Simulation summary

We ran PBE on tetragonal LiAg [No. 123] and found that its volume is 16.1 Å³/atom. Measurements on LiAg (Pm-3m) find a volume of 15.90 Å³/atom (diffraction).